Relaxed structures from a DFT study of Co on Al's site in MgAl2O4 (Fd-3m)

They can include metastable forms and reference structures, such as a clean host or a free molecule. Learned potentials proposed many of the starting structures, and made any amorphous part.

A periodic cell (Al23CoMg12O48), relaxed in r2SCAN:
84
Lattice="-8.0847 -4.0424 4.0424 -4.0424 4.0424 8.0847 -4.0424 8.0847 -4.0424" pbc="T T T"
Al -4.038 6.064 -2.02
O -5.951 6.175 -1.91
O -9.994 3.933 -0.111
O -4.15 6.173 -0.108
O -5.952 7.977 -0.109
Al -2.019 2.023 -0.001
Al -8.082 4.042 -0.001
Al -6.061 6.064 0
O -3.93 1.912 0.107
O -6.171 4.151 0.108
O -7.972 5.955 0.107
Mg -7.07 1.011 1.011
Mg -11.116 5.051 1.009
Mg -7.068 9.099 1.016
O -3.931 0.11 1.91
O -10.21 1.916 1.916
O -2.13 1.911 1.91
O -7.972 4.151 1.911
O -6.173 5.952 1.909
Al -10.103 0.004 2.022
Al -2.02 0.001 2.021
Al -4.04 2.021 2.02
Al -6.061 4.042 2.02
Al -8.085 6.062 2.021
Al -10.105 8.082 2.021
O -8.19 -0.11 2.129
O -5.951 2.131 2.132
O -12.237 3.934 2.131
O -4.15 3.932 2.132
O -9.998 6.169 2.126
O -8.202 7.964 2.11
Mg -5.052 -1.011 3.029
Mg -9.092 3.033 3.033
Mg -5.056 7.07 3.027
O -8.192 -1.91 3.932
O -9.996 -0.109 3.934
O -4.149 2.13 3.933
O -5.952 3.933 3.933
O -8.202 6.152 3.923
O -10.015 7.966 3.923
Al -8.083 0 4.041
Al -6.062 2.02 4.043
Al -12.125 4.043 4.043
Al -4.04 4.042 4.043
Al -10.104 6.064 4.04
Co -8.082 8.084 4.043
O -6.17 0.11 4.15
O -7.973 1.91 4.152
O -10.213 4.152 4.153
O -12.018 5.955 4.152
O -6.151 8.204 4.161
O -7.964 10.018 4.162
Mg -11.114 1.011 5.056
Mg -7.067 5.056 5.057
Mg -11.11 9.1 5.057
O -7.975 0.11 5.954
O -6.171 1.909 5.953
O -12.017 4.15 5.955
O -3.931 4.152 5.954
O -10.215 5.952 5.952
O -7.964 8.205 5.975
Al -8.082 2.021 6.063
Al -10.105 4.042 6.063
Al -12.124 6.063 6.063
Al -14.146 8.085 6.063
O -9.993 2.132 6.174
O -8.192 3.933 6.173
O -14.034 6.175 6.175
O -5.951 6.176 6.174
O -12.234 7.976 6.172
Mg -9.095 -1.01 7.073
Mg -5.056 3.029 7.069
Mg -9.098 7.07 7.069
O -8.191 2.131 7.975
O -9.993 3.932 7.975
O -12.233 6.172 7.974
Al -10.104 2.021 8.084
Al -8.083 4.043 8.084
Al -14.146 6.064 8.087
O -10.214 0.11 8.194
O -12.017 1.912 8.194
O -6.171 4.153 8.193
O -10.214 1.911 9.995
Al -12.125 2.022 10.106

A periodic cell (Al23CoMg12O48, atomic moments summing to 2 μB), relaxed in r2SCAN with forces of up to 0.22 eV/Å left:
84
Lattice="-8.0847 -4.0424 4.0424 -4.0424 4.0424 8.0847 -4.0424 8.0847 -4.0424" pbc="T T T"
Al -4.026 6.046 -1.988
Al -6.06 8.079 -2.021
O -5.941 6.167 -1.914
O -9.999 3.916 -0.108
O -4.15 6.183 -0.087
O -5.952 7.972 -0.115
Al -2.016 2.019 0.004
Al -8.08 4.043 -0.003
Al -6.061 6.064 0
O -3.928 1.906 0.112
O -6.171 4.154 0.114
O -7.973 5.944 0.087
Mg -7.07 1.007 1.015
Mg -11.12 5.041 1.005
Mg -7.065 9.101 0.999
O -3.929 0.108 1.91
O -10.201 1.925 1.924
O -2.129 1.905 1.913
O -7.975 4.169 1.916
O -6.182 5.96 1.913
Al -10.085 0.006 2.04
Al -4.04 2.022 2.021
Al -6.063 4.047 2.021
Al -8.097 6.081 1.987
O -8.233 7.962 2.028
O -8.177 -0.114 2.142
O -5.952 2.137 2.129
O -12.232 3.916 2.126
O -4.152 3.935 2.132
O -10.006 6.16 2.118
Mg -5.055 -1.007 3.029
Mg -9.088 3.044 3.037
Mg -5.04 7.069 3.024
O -8.192 -1.918 3.933
O -9.982 -0.114 3.948
O -4.153 2.135 3.93
O -5.956 3.94 3.932
O -8.203 6.186 3.92
O -10.096 7.961 3.892
Al -8.082 0 4.042
Al -6.065 2.023 4.038
Al -12.128 4.042 4.045
Al -4.04 4.042 4.042
Al -10.136 6.08 4.027
Co -8.083 8.085 4.042
O -6.182 0.114 4.136
O -7.974 1.919 4.151
O -10.21 4.169 4.15
O -12.037 5.944 4.152
O -6.07 8.208 4.192
O -7.962 9.984 4.164
Mg -11.11 1.007 5.055
Mg -7.063 5.064 5.061
Mg -11.125 9.101 5.06
O -7.989 0.113 5.943
O -6.177 1.91 5.948
O -10.212 5.959 5.943
Al -6.08 -0.006 6.044
O -3.93 4.145 5.957
O -12.01 4.155 5.953
Al -8.087 2.023 6.06
Al -10.103 4.047 6.063
Al -12.125 6.064 6.064
Al -14.146 8.08 6.064
O -7.933 8.208 6.057
O -9.996 2.136 6.172
O -8.192 3.94 6.169
O -14.039 6.167 6.184
O -5.946 6.175 6.179
O -12.24 7.973 6.173
Mg -9.096 -1.007 7.07
Mg -5.06 3.021 7.065
Mg -9.101 7.068 7.085
O -8.194 2.135 7.972
O -9.994 3.935 7.974
O -12.212 6.183 7.975
Al -10.103 2.022 8.084
Al -8.083 4.042 8.084
Al -14.113 6.047 8.099
O -10.214 0.108 8.196
O -12.013 1.907 8.197
O -6.167 4.145 8.195
O -10.212 1.906 9.996
Al -12.121 2.019 10.109

A periodic cell (Al23CoMg12O48, charge +2), relaxed in r2SCAN:
84
Lattice="-8.0847 -4.0424 4.0424 -4.0424 4.0424 8.0847 -4.0424 8.0847 -4.0424" pbc="T T T"
Al -4.05 6.087 -2.001
O -5.943 6.18 -1.907
O -10 3.935 -0.096
O -4.142 6.168 -0.11
O -5.941 7.979 -0.107
Al -2.017 2.028 0.011
Al -8.081 4.048 0.007
Al -6.058 6.069 0.005
O -3.925 1.917 0.112
O -6.175 4.159 0.118
O -7.974 5.969 0.121
Mg -7.057 1.012 1.013
Mg -11.106 5.079 1.021
Mg -7.05 9.116 1.003
O -3.921 0.119 1.912
O -10.233 1.889 1.895
O -2.124 1.919 1.917
O -7.978 4.16 1.925
O -6.175 5.956 1.918
Al -10.085 -0.011 2.041
Al -2.015 0.015 2.025
Al -4.037 2.027 2.027
Al -6.059 4.038 2.029
Al -8.067 6.052 2.012
O -8.195 -0.102 2.127
O -5.95 2.134 2.136
O -12.223 3.936 2.128
O -4.152 3.934 2.141
O -9.969 6.207 2.159
O -8.176 7.989 2.165
Mg -5.045 -1.002 3.026
Mg -9.095 3.016 3.033
Mg -5.035 7.062 3.017
O -8.188 -1.893 3.939
O -10.001 -0.102 3.931
O -4.148 2.136 3.942
O -5.952 3.931 3.94
O -8.181 6.204 3.948
Al -8.079 0.005 4.048
Al -6.056 2.025 4.042
Al -12.121 4.047 4.047
Al -4.038 4.048 4.049
O -9.962 7.988 3.952
Co -8.081 8.089 4.049
O -10.202 4.159 4.15
Al -10.116 6.051 4.06
O -6.198 8.19 4.145
O -7.979 9.975 4.149
O -6.158 0.113 4.164
O -7.97 1.903 4.157
O -12.007 5.969 4.154
Mg -11.114 1.012 5.07
Mg -7.054 5.047 5.073
Mg -11.125 9.117 5.078
O -7.983 8.19 5.929
O -7.963 0.113 5.969
O -6.166 1.91 5.962
O -12.01 4.159 5.952
O -3.928 4.164 5.963
O -10.21 5.956 5.953
Al -6.073 0.022 6.054
Al -8.085 2.025 6.071
Al -10.099 4.037 6.069
Al -12.123 6.069 6.069
O -9.991 2.133 6.177
O -8.188 3.931 6.175
O -14.035 6.18 6.185
O -5.951 6.186 6.176
O -12.234 7.979 6.187
Mg -9.101 -1.002 7.082
Mg -5.063 3.047 7.065
Mg -9.111 7.061 7.093
O -8.186 2.135 7.979
O -9.986 3.934 7.975
O -12.238 6.168 7.985
Al -10.101 2.026 8.09
Al -8.078 4.047 8.089
Al -14.129 6.086 8.078
O -10.215 0.119 8.206
O -12.016 1.918 8.202
O -6.164 4.164 8.199
O -10.21 1.919 10.003
Al -10.102 0.014 10.112
Al -12.116 2.027 10.11

A periodic cell (Al23CoMg12O48, charge -2, atomic moments summing to 2 μB), relaxed in r2SCAN:
84
Lattice="-8.0847 -4.0424 4.0424 -4.0424 4.0424 8.0847 -4.0424 8.0847 -4.0424" pbc="T T T"
Al -4.006 6.076 -2.007
Al -6.061 8.081 -2.003
O -5.95 6.182 -1.911
O -9.939 3.967 -0.139
O -4.174 6.213 -0.06
O -5.986 7.976 -0.093
Al -2.016 2.023 -0.002
Al -8.052 4.042 -0.03
Al -6.061 6.063 -0.001
O -3.933 1.906 0.111
O -6.137 4.15 0.094
O -7.948 5.913 0.061
Mg -7.104 1.013 1.009
Mg -11.147 4.968 0.978
Mg -7.096 9.087 1.051
O -3.938 0.109 1.917
O -2.134 1.912 1.916
O -7.944 4.12 1.857
O -6.173 5.945 1.909
O -8.286 7.879 1.89
Al -10.1 0.045 2.026
O -10.153 1.984 1.972
Al -4.04 2.022 2.021
Al -6.061 4.046 2.003
Al -8.118 6.051 2.008
Al -10.109 8.039 2.017
O -5.946 2.13 2.126
O -4.142 3.934 2.126
O -10.056 6.1 2.069
O -8.161 -0.123 2.168
O -12.264 3.966 2.184
Mg -5.049 -1.013 3.065
Mg -9.063 3.116 3.063
Mg -5.092 7.085 3.054
O -8.285 5.916 3.84
O -10.233 7.88 3.84
O -8.196 -1.943 3.929
O -4.148 2.136 3.932
O -5.944 3.935 3.928
O -9.956 -0.123 3.965
Al -8.083 0 4.041
Al -6.066 2.019 4.045
Al -4.037 4.042 4.04
Al -10.116 6.051 4.007
Co -8.082 8.087 4.04
O -6.21 0.122 4.12
Al -12.155 4.043 4.071
O -7.971 1.944 4.154
O -10.268 4.119 4.182
O -12.063 5.914 4.177
O -5.932 8.291 4.245
O -7.879 10.256 4.247
Mg -11.116 1.012 5.02
Mg -7.084 5.074 5.04
Mg -11.074 9.086 5.03
O -8.005 0.122 5.915
O -3.927 4.15 5.946
O -6.174 1.911 5.951
O -12.03 4.151 5.987
O -10.215 5.945 5.951
Al -8.08 2.018 6.06
Al -10.12 4.046 6.064
Al -12.125 6.064 6.063
O -12.22 7.977 6.139
Al -14.13 8.081 6.062
O -9.999 2.13 6.179
O -8.196 3.934 6.181
O -14.035 6.182 6.175
O -5.948 6.173 6.176
O -7.881 8.29 6.192
Mg -9.07 7.084 7.033
Mg -9.061 -1.014 7.076
Mg -5.038 3.009 7.087
O -8.193 2.136 7.977
O -10 3.933 7.983
O -12.186 6.212 7.951
Al -10.104 2.021 8.085
Al -8.086 4.042 8.088
Al -14.132 6.077 8.118
O -10.208 0.109 8.186
O -12.015 1.907 8.191
O -6.179 4.15 8.199
O -10.208 1.913 9.991
Al -12.127 2.023 10.108

A periodic cell (Al23CoMg12O48, charge -1, atomic moments summing to 3 μB), relaxed in r2SCAN with forces of up to 0.10 eV/Å left:
84
Lattice="-8.0847 -4.0424 4.0424 -4.0424 4.0424 8.0847 -4.0424 8.0847 -4.0424" pbc="T T T"
Al -4.018 6.085 -2.016
Al -6.061 8.083 -2.014
O -5.95 6.177 -1.911
O -9.961 3.959 -0.126
O -4.162 6.195 -0.085
O -5.972 7.975 -0.103
Al -2.019 2.023 -0.001
Al -8.064 4.043 -0.018
Al -6.061 6.064 -0.001
O -3.933 1.909 0.112
O -6.151 4.152 0.102
O -7.96 5.932 0.085
Mg -7.088 1.013 1.01
Mg -11.134 5.011 0.991
Mg -7.081 9.096 1.024
O -3.935 0.108 1.916
O -10.176 1.95 1.946
O -2.132 1.913 1.915
O -7.957 4.125 1.878
O -6.173 5.95 1.91
Al -10.099 0.027 2.026
Al -4.04 2.021 2.021
Al -6.062 4.044 2.013
Al -8.105 6.042 2.015
O -8.239 7.915 1.994
Al -10.109 8.058 2.016
O -5.948 2.129 2.128
O -4.145 3.934 2.126
O -10.032 6.135 2.096
O -8.176 -0.115 2.15
O -12.25 3.96 2.164
Mg -5.051 -1.013 3.048
Mg -5.064 7.075 3.04
Mg -9.074 3.074 3.051
O -8.197 -1.927 3.928
O -9.974 -0.115 3.949
O -4.147 2.134 3.93
O -5.944 3.93 3.93
O -8.248 5.986 3.874
O -10.128 7.916 3.886
Al -8.083 0 4.042
Al -6.061 2.019 4.043
Al -4.037 4.043 4.039
Al -10.108 6.043 4.022
Co -8.083 8.085 4.042
O -6.192 0.115 4.135
Al -12.144 4.041 4.06
O -7.969 1.927 4.156
O -10.247 4.126 4.168
O -12.038 5.932 4.163
O -6.037 8.254 4.199
O -7.918 10.184 4.21
Mg -11.114 1.013 5.037
Mg -7.075 5.051 5.05
Mg -11.101 9.095 5.044
O -7.989 0.115 5.934
O -3.929 4.155 5.946
O -6.17 1.907 5.953
O -12.021 4.152 5.974
O -10.214 5.949 5.953
Al -8.081 2.018 6.064
Al -10.11 4.043 6.063
Al -12.125 6.064 6.063
Al -14.14 8.084 6.063
O -7.926 8.255 6.09
O -9.996 2.128 6.177
O -8.194 3.929 6.181
O -14.035 6.178 6.173
O -5.953 6.178 6.173
O -12.228 7.975 6.153
Mg -9.077 -1.013 7.074
Mg -5.048 3.033 7.077
Mg -9.084 7.074 7.06
O -8.195 2.134 7.977
O -9.998 3.934 7.98
O -12.212 6.195 7.963
Al -10.104 2.021 8.085
Al -8.086 4.042 8.088
Al -14.142 6.085 8.105
O -10.21 0.108 8.189
O -12.013 1.909 8.192
O -6.179 4.155 8.197
O -10.211 1.914 9.992
Al -12.127 2.024 10.106

A periodic cell (Al23CoMg12O48, charge +1, atomic moments summing to 1 μB), relaxed in r2SCAN with forces of up to 0.24 eV/Å left:
84
Lattice="-8.0847 -4.0424 4.0424 -4.0424 4.0424 8.0847 -4.0424 8.0847 -4.0424" pbc="T T T"
Al -4.036 6.082 -2.004
O -5.937 6.173 -1.912
O -10.004 3.931 -0.106
O -4.147 6.163 -0.112
O -5.944 7.974 -0.111
Al -2.021 2.022 0.003
Al -8.086 4.042 0.003
Al -6.061 6.064 -0.001
O -3.929 1.914 0.106
O -6.179 4.153 0.111
O -7.976 5.964 0.111
Mg -7.059 1.008 1.012
Mg -11.116 5.069 1.009
Mg -7.049 9.115 0.997
O -3.927 0.11 1.908
O -10.221 1.907 1.904
O -2.129 1.912 1.909
O -7.977 4.154 1.921
O -6.186 5.954 1.911
Al -10.088 0.01 2.038
Al -2.022 0.006 2.018
Al -4.04 2.021 2.021
Al -6.058 4.036 2.024
Al -8.087 6.045 2.004
O -8.198 -0.105 2.119
O -5.951 2.131 2.133
O -12.23 3.932 2.122
O -4.153 3.932 2.134
O -9.986 6.178 2.138
O -8.176 7.983 2.15
Mg -5.052 -1.009 3.018
Mg -9.092 3.016 3.033
Mg -5.037 7.053 3.007
O -8.196 -1.901 3.928
O -10.005 -0.105 3.927
O -4.151 2.129 3.936
O -5.955 3.931 3.935
O -8.188 6.191 3.935
Al -8.082 0 4.042
Al -6.06 2.021 4.039
Al -12.122 4.043 4.039
Al -4.04 4.042 4.042
Al -10.12 6.045 4.037
O -9.971 7.986 3.95
Co -8.083 8.085 4.042
O -10.204 4.154 4.148
O -12.013 5.965 4.149
O -6.194 8.183 4.134
O -7.977 9.979 4.149
O -6.16 0.105 4.157
O -7.969 1.901 4.156
Mg -11.113 1.008 5.066
Mg -7.055 5.043 5.07
Mg -11.129 9.116 5.077
O -12.014 4.154 5.946
O -10.213 5.955 5.937
O -7.989 8.187 5.934
Al -6.077 -0.01 6.046
O -7.967 0.105 5.965
O -6.166 1.89 5.959
O -3.934 4.153 5.957
Al -8.086 2.021 6.066
Al -10.1 4.036 6.066
Al -12.125 6.064 6.063
O -9.992 2.131 6.174
O -8.189 3.932 6.17
O -14.037 6.172 6.189
O -5.957 6.195 6.168
O -12.236 7.973 6.181
Mg -9.106 -1.008 7.073
Mg -5.068 3.042 7.057
Mg -9.117 7.055 7.087
O -8.188 2.129 7.974
O -9.992 3.933 7.971
O -12.237 6.162 7.977
Al -10.104 2.021 8.084
Al -8.083 4.043 8.085
Al -14.13 6.082 8.09
O -10.216 0.11 8.198
O -12.019 1.913 8.196
O -6.168 4.154 8.192
O -10.216 1.912 9.995
Al -10.108 0.006 10.103
Al -12.122 2.021 10.104

A periodic cell (Al23CoMg12O48, charge +2), relaxed in HSE06:
84
Lattice="-8.0847 -4.0424 4.0424 -4.0424 4.0424 8.0847 -4.0424 8.0847 -4.0424" pbc="T T T"
Al -4.056 6.1 -1.988
O -5.938 6.174 -1.912
O -10.005 3.926 -0.091
O -4.141 6.166 -0.112
O -5.939 7.976 -0.11
Al -2.014 2.025 0.014
Al -8.085 4.047 0.01
Al -6.059 6.071 0.005
O -3.919 1.918 0.112
O -6.18 4.167 0.12
O -7.977 5.975 0.124
Mg -7.047 1.007 1.016
Mg -11.106 5.089 1.017
Mg -7.047 9.123 0.989
O -3.919 0.116 1.91
O -10.246 1.871 1.88
O -2.124 1.917 1.916
O -7.983 4.169 1.932
O -6.183 5.965 1.923
Al -2.019 0.019 2.019
Al -4.036 2.029 2.027
Al -6.053 4.037 2.036
Al -8.062 6.05 2.002
O -8.195 -0.101 2.121
Al -10.067 -0.025 2.051
O -5.95 2.139 2.134
O -12.216 3.933 2.123
O -4.154 3.939 2.14
O -9.953 6.224 2.172
O -8.168 8.006 2.206
Mg -5.047 -0.997 3.016
Mg -9.091 3.006 3.032
Mg -5.02 7.056 3.016
O -8.187 -1.889 3.937
O -10.004 -0.098 3.925
O -4.152 2.135 3.939
O -5.954 3.936 3.94
Al -8.078 0.005 4.046
Al -6.057 2.029 4.036
Al -12.122 4.048 4.049
Al -4.037 4.047 4.048
O -8.172 6.247 3.97
O -9.928 7.989 3.966
O -10.197 4.162 4.142
Al -10.129 6.038 4.067
Co -8.094 8.089 4.063
O -6.236 8.174 4.137
O -8.001 9.932 4.14
O -6.152 0.111 4.164
O -7.968 1.899 4.155
O -12.005 5.971 4.152
Mg -11.109 1.008 5.076
Mg -7.039 5.039 5.086
Mg -11.146 9.128 5.086
O -12.007 4.161 5.95
O -10.204 5.963 5.949
O -7.998 8.19 5.895
Al -6.083 0.035 6.036
O -7.957 0.108 5.972
O -6.168 1.905 5.96
O -3.929 4.159 5.965
Al -8.088 2.028 6.067
Al -10.094 4.034 6.072
Al -12.121 6.066 6.07
O -9.99 2.136 6.177
O -8.189 3.935 6.171
O -14.04 6.172 6.193
O -5.949 6.19 6.179
O -12.236 7.97 6.191
Mg -9.108 -0.998 7.077
Mg -5.075 3.055 7.05
Mg -9.118 7.052 7.115
O -8.186 2.134 7.972
O -9.984 3.936 7.972
O -12.24 6.162 7.988
Al -10.101 2.024 8.089
Al -8.077 4.047 8.088
Al -14.119 6.087 8.072
O -10.214 0.114 8.207
O -12.013 1.917 8.205
O -6.16 4.16 8.199
O -10.207 1.914 10.003
Al -10.11 0.015 10.106
Al -12.109 2.023 10.11

A periodic cell (Al23CoMg12O48, charge +1, net moment 1 μB), relaxed in HSE06:
84
Lattice="-8.0847 -4.0424 4.0424 -4.0424 4.0424 8.0847 -4.0424 8.0847 -4.0424" pbc="T T T"
Al -4.043 6.081 -2.008
O -5.941 6.175 -1.91
O -10.001 3.929 -0.105
O -4.146 6.165 -0.117
O -5.945 7.974 -0.11
Al -2.021 2.02 0.003
Al -8.083 4.043 0
Al -6.061 6.064 0
O -3.928 1.913 0.107
O -6.178 4.153 0.11
O -7.977 5.962 0.116
Mg -7.061 1.008 1.01
Mg -11.115 5.07 1.01
Mg -7.053 9.113 1.002
O -3.927 0.11 1.907
O -10.225 1.897 1.899
O -2.13 1.912 1.91
O -7.978 4.156 1.918
O -6.182 5.952 1.91
Al -10.088 -0.001 2.037
Al -2.022 0.007 2.018
Al -4.04 2.021 2.021
Al -6.058 4.036 2.024
Al -8.08 6.046 2.008
O -8.201 -0.105 2.121
O -5.951 2.13 2.132
O -12.229 3.929 2.124
O -4.154 3.932 2.134
O -9.983 6.187 2.143
O -8.177 7.983 2.173
Mg -5.051 -1.008 3.02
Mg -9.093 3.015 3.032
Mg -5.042 7.057 3.013
O -8.196 -1.9 3.929
O -10.003 -0.105 3.924
O -4.152 2.129 3.935
O -5.956 3.933 3.935
O -8.188 6.208 3.937
O -9.951 7.984 3.948
Al -8.083 0 4.042
Al -6.06 2.022 4.039
Al -12.125 4.042 4.042
Al -4.041 4.042 4.043
Al -10.117 6.046 4.045
Co -8.083 8.085 4.042
O -10.206 4.156 4.147
O -12.008 5.962 4.148
O -6.215 8.186 4.136
O -7.977 9.962 4.148
O -6.162 0.105 4.16
O -7.97 1.9 4.155
Mg -11.114 1.008 5.064
Mg -7.056 5.048 5.069
Mg -11.123 9.113 5.072
O -12.015 4.153 5.947
O -10.214 5.952 5.943
O -7.988 8.187 5.911
Al -6.077 0.001 6.047
O -7.965 0.105 5.963
O -6.169 1.896 5.955
O -3.933 4.152 5.957
Al -8.086 2.022 6.065
Al -10.1 4.035 6.066
Al -12.125 6.064 6.063
O -9.992 2.13 6.174
O -8.19 3.932 6.169
O -14.036 6.175 6.184
O -5.954 6.188 6.172
O -12.235 7.974 6.18
Mg -9.105 -1.008 7.074
Mg -5.067 3.037 7.058
Mg -9.112 7.057 7.083
O -8.189 2.129 7.973
O -9.99 3.932 7.971
O -12.242 6.165 7.978
Al -10.104 2.021 8.084
Al -8.081 4.042 8.083
Al -14.133 6.081 8.082
O -10.217 0.11 8.198
O -12.018 1.913 8.196
O -6.167 4.152 8.192
O -10.215 1.912 9.995
Al -10.107 0.007 10.103
Al -12.122 2.02 10.104

A periodic cell (Al23CoMg12O48, charge -1, net moment 3 μB), relaxed in HSE06 with forces of up to 0.12 eV/Å left:
84
Lattice="-8.0847 -4.0424 4.0424 -4.0424 4.0424 8.0847 -4.0424 8.0847 -4.0424" pbc="T T T"
Al -4.015 6.076 -2.009
Al -6.062 8.084 -2.014
O -5.946 6.179 -1.913
O -9.961 3.951 -0.128
O -4.164 6.2 -0.083
O -5.969 7.973 -0.106
Al -2.019 2.026 -0.003
Al -8.065 4.041 -0.018
Al -6.062 6.063 0
O -3.931 1.908 0.112
O -6.154 4.154 0.105
O -7.959 5.928 0.082
Mg -7.087 1.015 1.009
Mg -11.137 5.004 0.989
Mg -7.079 9.092 1.02
O -3.935 0.11 1.913
O -2.134 1.913 1.911
O -7.955 4.134 1.877
O -6.176 5.948 1.913
Al -10.091 0.036 2.033
O -10.175 1.955 1.952
Al -4.04 2.021 2.021
Al -6.061 4.044 2.013
Al -8.108 6.051 2.008
O -8.247 7.922 1.989
Al -10.116 8.048 2.009
O -5.946 2.13 2.131
O -4.146 3.933 2.129
O -10.033 6.13 2.09
O -8.172 -0.115 2.152
O -12.253 3.95 2.165
Mg -5.048 -1.015 3.046
Mg -5.062 7.077 3.039
Mg -9.071 3.081 3.053
O -8.197 -1.928 3.927
O -4.149 2.135 3.93
O -5.944 3.928 3.931
O -8.254 6.008 3.872
O -10.134 7.922 3.879
O -9.972 -0.114 3.953
Al -8.083 0 4.042
Al -6.062 2.017 4.045
Al -4.038 4.042 4.039
Al -10.118 6.05 4.014
Co -8.083 8.085 4.042
O -6.193 0.114 4.131
Al -12.142 4.044 4.06
O -7.968 1.928 4.157
O -10.247 4.133 4.17
O -12.043 5.93 4.167
O -6.031 8.248 4.205
O -7.912 10.161 4.212
Mg -11.117 1.016 5.038
Mg -7.079 5.052 5.045
Mg -11.103 9.093 5.046
O -7.994 0.115 5.932
O -3.929 4.155 5.946
O -10.211 5.949 5.947
O -6.168 1.905 5.958
O -12.021 4.154 5.972
Al -8.08 2.018 6.063
Al -10.112 4.045 6.064
Al -12.125 6.063 6.063
Al -14.138 8.082 6.063
O -7.919 8.248 6.095
O -9.995 2.131 6.178
O -8.194 3.93 6.18
O -14.04 6.178 6.179
O -5.955 6.18 6.169
O -12.229 7.973 6.155
Mg -9.079 -1.015 7.076
Mg -5.044 3.033 7.081
Mg -9.086 7.078 7.064
O -8.195 2.134 7.976
O -9.996 3.933 7.979
O -12.207 6.197 7.96
Al -10.104 2.021 8.084
Al -8.085 4.042 8.087
Al -14.132 6.077 8.112
O -10.212 0.11 8.191
O -12.013 1.908 8.193
O -6.179 4.157 8.195
O -10.213 1.912 9.991
Al -12.127 2.025 10.106

A periodic cell (Al23CoMg12O48, charge -2, net moment 2 μB), relaxed in HSE06 with forces of up to 0.12 eV/Å left:
84
Lattice="-8.0847 -4.0424 4.0424 -4.0424 4.0424 8.0847 -4.0424 8.0847 -4.0424" pbc="T T T"
Al -4.002 6.076 -2.014
Al -6.062 8.082 -2.008
O -5.946 6.182 -1.91
O -9.936 3.964 -0.141
O -4.175 6.215 -0.068
O -5.988 7.975 -0.1
Al -2.015 2.023 -0.003
Al -8.05 4.043 -0.033
Al -6.062 6.064 0.001
O -3.931 1.906 0.112
O -6.135 4.152 0.099
O -7.948 5.913 0.064
Mg -7.108 1.014 1.007
Mg -11.147 4.962 0.979
Mg -7.093 9.085 1.049
O -3.94 0.109 1.917
O -2.135 1.914 1.916
O -7.941 4.12 1.852
O -6.175 5.944 1.911
O -8.285 7.88 1.892
Al -10.1 0.045 2.024
O -10.149 1.981 1.976
Al -4.041 2.021 2.021
Al -6.06 4.046 2.007
Al -8.119 6.051 2.012
Al -10.109 8.039 2.017
O -5.946 2.129 2.125
O -4.141 3.932 2.125
O -10.057 6.103 2.068
O -8.16 -0.122 2.171
O -12.267 3.965 2.192
Mg -5.049 -1.015 3.067
Mg -9.06 3.122 3.064
Mg -5.088 7.083 3.054
O -8.283 5.92 3.842
O -10.231 7.88 3.84
O -8.196 -1.945 3.93
O -4.148 2.137 3.931
O -5.942 3.933 3.931
O -9.955 -0.123 3.964
Al -8.083 -0.001 4.043
Al -6.065 2.02 4.044
Al -4.038 4.043 4.037
Al -10.113 6.051 4.006
Co -8.083 8.086 4.04
O -6.211 0.123 4.119
Al -12.158 4.043 4.077
O -7.969 1.943 4.156
O -10.272 4.12 4.183
O -12.06 5.913 4.176
O -5.935 8.288 4.243
O -7.883 10.252 4.241
Mg -11.117 1.015 5.017
Mg -7.086 5.072 5.039
Mg -11.076 9.086 5.031
O -8.005 0.124 5.915
O -6.174 1.912 5.95
O -3.927 4.152 5.942
O -12.027 4.152 5.992
O -10.214 5.945 5.95
Al -8.08 2.02 6.06
Al -10.119 4.046 6.063
Al -12.125 6.063 6.063
O -12.222 7.974 6.137
Al -14.131 8.082 6.064
O -9.998 2.129 6.179
O -8.196 3.934 6.184
O -14.036 6.183 6.179
O -5.951 6.173 6.175
O -7.881 8.29 6.19
Mg -9.071 7.084 7.036
Mg -9.059 -1.013 7.077
Mg -5.038 3.013 7.086
O -12.191 6.215 7.949
O -8.194 2.137 7.977
O -9.998 3.933 7.983
Al -10.104 2.022 8.083
Al -8.085 4.042 8.088
Al -14.137 6.075 8.123
O -10.209 0.11 8.187
O -12.013 1.905 8.195
O -6.181 4.152 8.196
O -10.21 1.913 9.988
Al -12.129 2.024 10.111
